Calculated properties

formula & symmetry & system & method & remark & result & expt. \\
\hline
Ge2SnO4 & C2/m, No. 12 & - & DFT (r2SCAN) & - & average distance from the Ge site to its 4 nearest neighbors 2.249 Å & - \\
Ca2AuP & R3m, No. 160 & - & N12 & - & conduction-band effective mass 0.46 m₀ & - \\
Ga6NP5 & P3m1, No. 156 & - & PET-OMat-S (machine-learned potential) & - & formation energy from the elements -0.32 eV atom⁻¹ & - \\
Nb2Ir2GaBi & I-42d & - & r2SCAN+rVV10 & - & formation energy from the elements -0.46 eV atom⁻¹ & - \\
Y2CoPdC & P4/mmm, No. 123 & (001) in-plane biaxial strain of +2%, no out-of-plane cell relaxation & hybrid DFT (HSE06) & - & calculated energy gap 0.00 eV & - \\
BaAuZn2Ge & I4mm, No. 107 & - & r2SCAN+rVV10 & - & N(E) within ~0.2 eV of EF 0.334 states/eV per atom & - \\
FeCoPd6 & P4/mmm & at 7.5 GPa & DFT (r2SCAN) & - & calculated energy gap 0.00 eV & - \\
BaCaZr2O6 & Amm2 & - & MACE-MPA-0 (machine-learned potential) & without LO-TO splitting & highest phonon wavenumber at q = 0 (without LO–TO splitting) 758 cm^-1 & - \\
InSeO3F & P-1, No. 2 & - & SevenNet-l3i5+D3(BJ) (machine-learned potential) & - & G_VRH 25.04 GPa; aggregate Young's modulus Y (VRH) 61.05 GPa; Voigt-Reuss-Hill Poisson ratio ν_VRH 0.219; longitudinal acoustic velocity (polycrystalline average) 3.746 km/s; transverse sound velocity vt of the polycrystalline aggregate 2.246 km/s; Debye temperature from elastic wave velocities 303.1 K & - \\
NbPt2Al5 & I4/mmm, No. 139 & - & hybrid DFT (HSE06) & - & K0 143 GPa & - \\
SrNiGe3 & I4mm & - & PET-OMat-S (machine-learned potential) & - & K0 73 GPa & - \\
Ag4TeSeS6 & P1, No. 1 & - & WC & doubtful: it includes the strain energy of another functional's geometry & formation energy from the elements -0.02 eV atom⁻¹ & - \\
NaCrO2 & C2/m, No. 12 & - & SCAN+rVV10 & - & largest local magnetic moment (spin contribution) 2.788 μB & - \\
cubic Laves phase TaCo2 & - & - & DFT (PBEsol) & - & volume per atom 12.2 Å3/atom & volume 12.59 Å³/atom (diffraction) \\
IrAg2CuAl4 & P3m1, No. 156 & - & PET-OMat-S (machine-learned potential) & - & c44 25.12 GPa; Voigt-Reuss-Hill Poisson ratio ν_VRH 0.383; longitudinal acoustic velocity (polycrystalline average) 4.533 km/s; transverse sound velocity vt of the polycrystalline aggregate 1.977 km/s; Debye temperature from elastic wave velocities 263.6 K & - \\
ZnMg4SeTe4 & Imm2, No. 44 & - & PET-OMat-S (machine-learned potential) & - & softest optical mode frequency at q = 0 (negative if unstable) 35.57 cm^-1 & - \\
Zn3Pb5Se4Te4 & Cm, No. 8 & - & TPSS & - & directional harmonic mean hole mass ⟨1/mh*⟩⁻¹ 0.532 m₀ & - \\
LaMnIn5 & P4/mmm, No. 123 & (100) in-plane biaxial strain of +1%, no out-of-plane cell relaxation & DFT (PBEsol) & - & net spin moment 0.39 μB per atom & - \\
Sc3CuO & Cmcm & +1% uniaxial strain along [100] & PET-OMat-S (machine-learned potential) & - & volume per atom 16.3 Å3/atom & - \\
Mg2PbHg9S6Te6 & Cm, No. 8 & - & PET-OMAD-S (machine-learned potential) & without LO-TO splitting & highest phonon wavenumber at q = 0 (without LO–TO splitting) 332 cm^-1 & - \\
CdRuNi2C & P4/mmm, No. 123 & - & PBEsol+DMFT & - & largest paramagnetic-state d-shell local moment at long times 0.107 μB; largest equal-time local magnetic moment of any d shell 1.473 μB; quasiparticle mass enhancement 1.401 & - \\
NaAg3HfS4 & Imm2 & - & MS0 & doubtful & directional harmonic mean hole mass ⟨1/mh*⟩⁻¹ 0.860 m₀ & - \\
CdSiAsP & I212121, No. 24 & - & DFT (r2SCAN) & - & calculated energy gap 1.50 eV & - \\
RuCoNiCu2Al5 & Amm2 & -3.6% uniaxial strain along [001] & rev-vdW-DF2 & - & net spin moment 0.00 μB per atom & - \\
Ba5P2OSe & P4/mmm, No. 123 & - & DFT (r2SCAN) & - & Debye temperature from elastic wave velocities 231.0 K & - \\
Ni3Ga & I4/mmm, No. 139 & uniaxial strain ε = +1.5% along [110] & DFT (PBEsol) & - & volume per atom 11.0 Å3/atom & - \\
VWIr10 & Imm2, No. 44 & - & PET-OMat-S (machine-learned potential) & - & formation energy from the elements -0.24 eV atom⁻¹ & - \\
Rb2FeSe2O6 & R-3m, No. 166 & - & MACE-MPA-0 (machine-learned potential) & without LO-TO splitting & highest phonon wavenumber at q = 0 (without LO–TO splitting) 751 cm^-1 & - \\
Sc6PtS2 & P-62m, No. 189 & - & PET-OMAD-S (machine-learned potential) & - & c44 62.42 GPa; Voigt-Reuss-Hill Poisson ratio ν_VRH 0.286; longitudinal acoustic velocity (polycrystalline average) 5.128 km/s; transverse sound velocity vt of the polycrystalline aggregate 2.806 km/s; Debye temperature from elastic wave velocities 352.7 K & - \\
Cs2ReF6 & P-3m1 & +1.5% biaxial strain in the (0001) plane, other dimensions held & OFR2 & - & net spin moment 0.33 μB per atom & - \\
TiMnO3 & R3c & at 7.5 GPa & DFT (r2SCAN) & - & relative change in volume ΔV/V0 -3.772 % & - \\
NbRu3O8 & C2/m, No. 12 & - & DFT (r2SCAN) & - & volume per atom 10.8 Å3/atom & - \\